Calculated properties

compound	space group	case	functional	remark	result	experimental value
orthorhombic iridium monosilicide	-	under biaxial strain of +0.5% in the (001) plane	r²SCAN	-	lattice parameter along the a axis 5.573 Å; b lattice parameter 3.285 Å; length of lattice vector c 6.236 Å; ρ<sub>calc</sub> 12.82 g/cc; mean NN distance 2.410 Å; distance from iridium to the closest atom in its first coordination shell 2.410 Å	IrSi (Pnma): a = 5.546 Å (powder, on the paper's own axes); unstrained IrSi (Pnma): density 13.1 g/cm³
C<sub>7</sub>H<sub>6</sub>FN<sub>3</sub>O<sub>4</sub>S<sub>2</sub>	#1	under biaxial strain of +2.4% in the (001) plane	HSE06+D3	-	lattice parameter along the a axis 4.975 Å; b lattice parameter 6.365 Å; length of lattice vector c 8.767 Å; ρ<sub>calc</sub> 1.766 g/cc; mean NN distance 1.228 Å; distance from nitrogen to the closest atom in its first coordination shell 1.014 Å	-
Ca3In2O6	I4/mmm	at 6 GPa	r²SCAN	-	lattice parameter along the a axis 4.011 Å; length of lattice vector c 19.01 Å; ρ<sub>calc</sub> 4.842 g/cc; mean NN distance 2.097 Å; distance from oxygen to the closest atom in its first coordination shell 2.036 Å; d<sub>max</sub> from O to its first coordination shell 2.127 Å	-
Hf<sub>2</sub>VS<sub>6</sub>	#148	under biaxial strain of +1.5% in the (0001) plane	rev-vdW-DF2	-	lattice parameter along the a axis 6.154 Å; length of lattice vector c 17.05 Å; ρ<sub>calc</sub> 5.349 g/cc; mean NN distance 2.446 Å; distance from vanadium to the closest atom in its first coordination shell 2.420 Å; d<sub>max</sub> from V to its first coordination shell 2.420 Å	-
Hf4ZrSSe9	Cm	-	HSE06+D3	-	lattice parameter along the a axis 32.30 Å; b lattice parameter 3.737 Å; length of lattice vector c 6.305 Å; ρ<sub>calc</sub> 6.755 g/cc; mean NN distance 2.633 Å; interaxial angle β in the conventional cell 90.16 °	-
CrMn<sub>2</sub>Co	#225	-	r²SCAN	doubtful: the run may have ended in a false, metastable or unconverged electronic or spin state	lattice parameter along the a axis 5.950 Å; ρ<sub>calc</sub> 6.964 g/cc; mean NN distance 2.576 Å	-
SbNS<sub>2</sub>Cl<sub>6</sub>	#71	at 4 gigapascals	HSE06+D3	-	lattice parameter along the a axis 6.726 Å; b lattice parameter 7.586 Å; length of lattice vector c 8.679 Å; ρ<sub>calc</sub> 3.094 g/cc; mean NN distance 2.089 Å; distance from antimony to the closest atom in its first coordination shell 2.336 Å	SbNS2Cl6 (Immm): a = 7.07, b = 7.976, c = 9.299 Å (diffraction, on the paper's own axes)
Nb<sub>2</sub>Ti<sub>3</sub>V<sub>4</sub>	#164	under biaxial strain of +2% in the (0001) plane	r²SCAN	-	lattice parameter along the a axis 4.762 Å; length of lattice vector c 7.283 Å; ρ<sub>calc</sub> 6.191 g/cc; d<sub>max</sub> from V to its first coordination shell 2.869 Å; strain along the (0001) plane normal -2.127 %	-
In5Ga3P8	C2/m	-	r²SCAN	-	lattice parameter along the a axis 13.15 Å; b lattice parameter 7.571 Å; length of lattice vector c 6.560 Å; ρ<sub>calc</sub> 5.560 g/cc; mean NN distance 2.621 Å; interaxial angle β in the conventional cell 109.4 °	-
Pb<sub>3</sub>Si<sub>13</sub>	#160	+3% strain applied along the [0001] axis	r²SCAN	-	lattice parameter along the a axis 3.997 Å; length of lattice vector c 82.05 Å; ρ<sub>calc</sub> 4.329 g/cc; mean NN distance 2.426 Å; distance from lead to the closest atom in its first coordination shell 2.582 Å; d<sub>max</sub> from Pb to its first coordination shell 2.728 Å	-
Pd<sub>2</sub>Se<sub>3</sub>	#63	-	r2SCAN+rVV10	-	lattice parameter along the a axis 6.102 Å; b lattice parameter 12.77 Å; length of lattice vector c 5.861 Å; ρ<sub>calc</sub> 6.543 g/cc; mean NN distance 2.432 Å	-
BaPtGe	#198	-	r²SCAN	-	lattice parameter along the a axis 6.790 Å; ρ<sub>calc</sub> 8.593 g/cc; mean NN distance 2.693 Å; distance from germanium to the closest atom in its first coordination shell 2.442 Å; d<sub>max</sub> from Ge to its first coordination shell 2.442 Å	a = 6.747 Å (chiral cubic, single crystal, 300 K, x-ray diffraction)
chromium sulfide chloride	#59	under biaxial strain of +0.5% in the (001) plane	rev-vdW-DF2	-	lattice parameter along the a axis 3.444 Å; b lattice parameter 4.752 Å; length of lattice vector c 7.283 Å; ρ<sub>calc</sub> 3.330 g/cc; mean NN distance 2.366 Å; distance from chlorine to the closest atom in its first coordination shell 2.362 Å	-
dicobalt germanide	#62	spin-paired calculation	GGA-PBEsol	-	lattice parameter along the a axis 4.937 Å; b lattice parameter 3.753 Å; length of lattice vector c 7.154 Å; ρ<sub>calc</sub> 9.547 g/cc; mean NN distance 2.343 Å	Co2Ge (hexagonal, P63/mmc): density 8.91 g/cm³ (theoretical); Co2Ge (orthorhombic Co2Si-type, Pnma): a = 5.02, b = 3.82, c = 7.26 Å (XRD, on the paper's own axes)
Au<sub>3</sub>Cu	#221	under biaxial strain of -1% in the (111) plane	r²SCAN	-	lattice parameter along the a axis 4.005 Å; ρ<sub>calc</sub> 16.92 g/cc; mean NN distance 2.810 Å; distance from copper to the closest atom in its first coordination shell 2.810 Å; d<sub>max</sub> from Cu to its first coordination shell 2.854 Å; strain along the (111) plane normal 1.357 %	unstrained Au3Cu (Pm-3m): a = 3.965 Å (diffraction)
Co7GeSi6	P4/mmm	-	GGA-PBEsol	-	lattice parameter along the a axis 2.719 Å; length of lattice vector c 20.22 Å; ρ<sub>calc</sub> 7.263 g/cc; mean NN distance 2.384 Å	-